1. ScYO3 (R3c, No. 161): LAK (remark: doubtful: it includes the strain energy of another functional's geometry) formation energy per atom -3.89 eV/atom
2. ordered HgS0.25Se0.25Te0.5 (R3m, No. 160): PET-OMAD-S (machine-learned potential) volume 30.7 A^3/atom
3. Hg5Sn (R32, No. 155): r2SCAN meta-GGA (remark: doubtful: it relaxed to a cell whose proportions differ from the given one's by over 8%) density of states within about 0.2 eV of the Fermi energy 0.324 states/eV per atom
4. KNiPS4 (P42/mnm), +1% biaxial strain in the (001) plane: PET-OMat-S (machine-learned potential) volume 28.4 A^3/atom
5. TaNb2VO10 (Pm, No. 6), under biaxial strain of -2.25% in the (001) plane: DFT (PBEsol) unit-cell parameter a 3.836 angstrom, unit-cell edge length b 3.687 angstrom, cell length c 12.90 angstrom, mass density 5.258 g/cm³, average nearest-neighbor distance ⟨dNN⟩ 1.832 angstrom, minimum first-shell distance around V 1.611 angstrom
6. VSnSe4, 2D sheet, uniaxial ΔL/L0 = -0.5% along the in-plane direction orthogonal to a shortest lattice vector: DFT (PBEsol) in-plane transverse strain 0.119 %
7. WS2 (tungsten disulphide) (P6_3/mmc, No. 194), under biaxial strain of +1.2% in the (0001) plane: PET-OMat-S+D3(BJ) (machine-learned potential) volume 18.0 A^3/atom [observed: unstrained WS2 (P63/mmc): volume = 17.68 Å³/atom (diffraction)]
8. ordered Ga0.5Al0.5Bi (R3m, No. 160): DFT-LDA (remark: doubtful) density of states within about 0.2 eV of the Fermi energy 0.068 states/eV per atom
9. RhPb2 (I4/mcm, No. 140): optB86b-vdW calculated energy band gap 0.00 eV [observed: band gap = 0 eV (C16, a metal, no gap)]
10. TiPtAl2 (Pmc2_1, No. 26): PET-OMat-S (machine-learned potential) (remark: without LO-TO splitting) maximum zone-center phonon frequency (no LO-TO splitting) 353 1/cm
11. Hg4SnSeTe4 (R3m, No. 160): r2SCAN meta-GGA (remark: doubtful) density of states within about 0.2 eV of the Fermi energy 0.324 states/eV per atom
12. Ca3Ag3As2P (P-62m, No. 189): PW91 calculated energy band gap 0.00 eV
13. SnGeO4 (Cmmm), at 5 GPa: HSE06@PBE calculated energy band gap 3.08 eV
14. HfTaSi2O8 (C2/m, No. 12), under biaxial strain of -1.5% in the (100) plane: r²SCAN+D3(BJ) calculated energy band gap 0.00 eV
15. delta′-dititanium nitride: GFN1-xTB (tight binding) volume 12.2 A^3/atom [observed: volume = 12.58 Å³/atom (diffraction)]
16. KCaCO3F (P-6m2, No. 187): B3LYP calculated direct band gap 6.331 eV
17. Ga2ScN3 (P3m1, No. 156), lattice fixed to that of Ga2AlN3: DFT-LDA calculated energy band gap 2.84 eV
18. InAgS (Cmme, No. 67): DFT-LDA formation energy per atom 0.03 eV/atom
19. Be2BVO6 (R3, No. 146): DFT (PBEsol) hole eff. mass (directional harmonic avg.) 1.811 m0
20. Ti3MoN2 (Imm2, No. 44), under biaxial strain of -3% in the (001) plane: DFT (PBEsol) density of states within about 0.2 eV of the Fermi energy 0.648 states/eV per atom
21. HfTi2VS8 (Pmmm, No. 47): DFT (PBE) density of states within about 0.4 eV of the Fermi energy 0.375 states/eV per atom, electron spin polarization in an energy window around EF 56.85 %, highest spin moment of any atom 0.981 Bohr magnetons
22. CoRh (P-6m2, No. 187): SevenNet-0 (machine-learned potential) B0 138 GPa
23. alpha-hafnium metal: LDA+SOC density of states within about 0.2 eV of the Fermi energy 0.902 states/eV per atom
24. CoPd (R-3m, No. 166), under biaxial strain of -0.75% in the (10-10) plane: DFT (PBE) calculated energy band gap 0.00 eV [observed: unstrained Pd0.5Co0.5 (alloy): band gap = 0 eV (metallic, no gap)]
25. HfTe2 (hafnium(IV) telluride) (P-3m1, No. 164), uniaxial [0001] strain of +2.4%, laterally clamped: rev-vdW-DF2 density of states within about 0.2 eV of the Fermi energy 0.238 states/eV per atom, average Fermi velocity 4.276 10⁵ m/s, strain energy per atom 1.590 meV atom⁻¹, uniaxial stress (tension positive) 0.676 GPa
26. anatase titania, +2% axial strain in the [110] direction: DFT (PBEsol) mean lateral strain ε_lat -0.840 %
27. LuNbO4 (lutetium orthoniobate) (P-4m2, No. 115): r2SCAN meta-GGA hole eff. mass (directional harmonic avg.) 1.487 m0
28. Al3PAs2 (P3m1): GW (G0W0 from LDA) calculated energy band gap 1.78 eV
29. Ba2ZnS3 (P-6, No. 174): SevenNet-0 (machine-learned potential) GH 8.67 GPa, E_Hill 23.30 GPa, C11 46.00 GPa, C12 31.98 GPa, C13 9.27 GPa, C33 38.76 GPa
30. ordered Sn0.3Si0.7 (I-4m2, No. 119): optB88-vdW density of states within about 0.2 eV of the Fermi energy 0.126 states/eV per atom
31. ordered Si0.5Ge0.5 (Pm, No. 6): Tersoff (force field) lowest ω_opt(Γ) (< 0 if imaginary) 114.6 1/cm
32. Si2CO6 (C222, No. 21): r²SCAN+D3(BJ)-ATM (remark: doubtful) hole eff. mass (directional harmonic avg.) 2.400 m0